First-principles data

Q: What does GGA-PBE give for HfTa3Cr2C6 in C2 (spins ferromagnetic)?
A: The magnetic moment per atom is 0.3 Bohr magnetons per atom.

Task: estimate the GGA-PBE result for In4P2AsSb in Amm2.
Answer: K0 49 GPa

Q: What does rev-vdW-DF2 give for BaBiO3 in Pm-3m?
A: The electronic density of states near the Fermi level (within about 0.2 eV) is 0.163 states/eV per atom.

Q: What does PET-OMAD-S+D3(BJ) (machine-learned potential) give for YSc2AlN4 in Cmme?
A: The arithmetic mean of the Voigt and Reuss shear moduli is 152.8 GPa, the polycrystalline Young's modulus (Hill) is 367.0 GPa, the highest zone-center phonon frequency of the computed cell is 735.2 cm⁻¹ and the energy per atom referenced to the I4/mmm atomic arrangement is 26.50 meV/atom.

Q: What does SevenNet-0 (machine-learned potential) give for ordered Mg0.5Zn0.5Te in P4/mmm?
A: The V/N is 25 Å³/atom.

Q: What does rVV10 give for ordered WSe0.5Te1.5 in P3m1 ((0001) biaxial strain, ε = +1.2%)?
A: The computed band gap is 0.5 eV.

Q: What does GGA-PBEsol give for ordered Mg0.5Zn0.5O in Pmc2_1 (+1% uniaxial deformation along [100])?
A: The lowest ω_opt(Γ) (< 0 if imaginary) is 97.62 cm⁻¹.

Q: What does MS2 give for AuPb4 in Ccce (initial space group Aea2)?
A: The V/N is 28 Å³/atom.

Q: What does CHGNet 0.3.0 (machine-learned potential) give for TiNb3O8 in Immm ((001) biaxial strain, ε = -2%)?
A: The V/N is 12 Å³/atom.

Q: What does GGA-PBE give for ordered Mg0.875Zn0.125O in Cmmm?
A: The electron band mass is 0.34 mₑ.

Task: estimate the GGA-PBEsol result for Ag3Sb in Pmm2 ((100) biaxial strain, ε = +2%).
Answer: electronic density of states near the Fermi level (within about 0.2 eV) 0.319 states/eV per atom

Task: estimate the DFT-LDA result for Hf2SSeTe2 in P3m1.
Answer: computed band gap 0.0 eV

Q: What does GGA-PBEsol give for Sc3Ga2N5 in R-3m (on the lattice of Sc3In2N5)?
A: The hole effective mass (harmonic mean over directions) is 0.573 mₑ.

Q: What does PET-MAD-S 1.6 (machine-learned potential) give for LaYSb2 in P4/mmm?
A: The formation enthalpy is -1.4 eV atom⁻¹.

Q: What does PET-OMat-S (machine-learned potential) give for LiFePO4 in Pnma (-3% biaxial strain in the (001) plane) (remark: not the ground state)?
A: The V/N is 10 Å³/atom.
As measured, unstrained LiFePO4 (Pnma) has a volume of 10.39 Å³/atom (293 K, diffraction).

Q: What does MS2 give for PbSi in F-43m?
A: The V/N is 30 Å³/atom.